Formula  Space group  Case  Method  Remark  Result  observed
monoclinic ordered PbZr0.5Ti0.5O3  Cm  -3% isotropic strain within the (010) plane  HSE06  -  calculated minimum direct band gap 3.448 eV; E_strained − E_unstrained 19.37 meV/atom; ⟨σ∥⟩ (tension positive) -7.915 GPa  -
orthorhombic PbTe  Pnma  constrained to the TiTe lattice  MACE-MPA-0 (machine-learned potential)  -  highest phonon frequency at q = 0 for the cell used in the calculation 230.5 cm⁻¹  -
trigonal GaAl2P3  P3m1  at 4 GPa  r²SCAN  -  calculated minimum direct band gap 2.743 eV  -
triclinic ordered In2Si1.5Ge0.5O7  P1  -  HSE06  -  average volume per atom 12.1 Å3/atom  -
Zn2STe  P3m1  -  Stillinger-Weber (force field)  -  lowest Γ-point phonon frequency excluding acoustic modes (imaginary reported as negative) 49.25 cm⁻¹  -
hexagonal Pt5Sn  P-62m  -  PBEsol  -  incompressibility 245 GPa  -
hexagonal La3CuSiSe7  P63  -  HSE06  -  average volume per atom 25.5 Å3/atom  -
tetragonal FePd  I41/amd  +0.5% isotropic strain within the (001) plane  LAK  -  electronic density of states near the Fermi level (within about 0.2 eV) 0.847 states/eV per atom; avg. Fermi velocity vF 3.165 10⁵ m/s; spin polarization around the Fermi energy -73.79 %; highest spin moment of any atom 3.295 Bohr magnetons  unstrained FePd (P4/mmm): ordered moment 2.9 μB (for Fe, neutron diffraction)
orthorhombic RuPtO4  Cmmm  -  HSE06  -  highest spin moment of any atom 1.254 Bohr magnetons  -
cubic RhSn2  Fm-3m  +1% isotropic strain within the (001) plane  r²SCAN  -  electronic density of states near the Fermi level (within about 0.2 eV) 0.365 states/eV per atom; avg. Fermi velocity vF 8.810 10⁵ m/s; E_strained − E_unstrained 1.946 meV/atom; ⟨σ∥⟩ (tension positive) 1.488 GPa  -
monoclinic Rb2KInIBr3  Pm  -  mTASK  doubtful  harmonic mean of the directional hole effective masses 2.829 m0  -
orthorhombic AuAg2  Immm  -  PET-OMAD-S (machine-learned potential)  -  arithmetic mean of the Voigt and Reuss shear moduli 39.53 GPa; Young's modulus E in the Hill approximation 107.5 GPa; Poisson's ratio from the Hill-averaged bulk and shear moduli 0.360; longitudinal sound velocity vl (polycrystalline) 3.637 km s⁻¹; vt (polycrystal) 1.700 km s⁻¹; Debye temperature ΘD from the average sound velocity 222.9 K  -
BaCrNiAs2  I-4m2  at 8 GPa  PBEsol  -  average volume per atom 18.1 Å3/atom  -
orthorhombic ordered GaP0.2As0.8  Imm2  -  GFN1-xTB (tight binding)  -  incompressibility 59 GPa  -
Pd2B  Pnnm  -1% uniaxial strain along [001]  PBEsol  -  average volume per atom 12.4 Å3/atom  unstrained Pd2B (Pnnm): volume 12.47 Å³/atom (diffraction)
tetragonal ordered Ta0.125Nb0.875  P4/mmm  -  GFN1-xTB (tight binding)  -  elastic stiffness coefficient c44 48.64 GPa; Poisson's ratio from the Hill-averaged bulk and shear moduli 0.333; longitudinal sound velocity vl (polycrystalline) 4.275 km s⁻¹; vt (polycrystal) 2.141 km s⁻¹; Debye temperature ΘD from the average sound velocity 269.0 K  -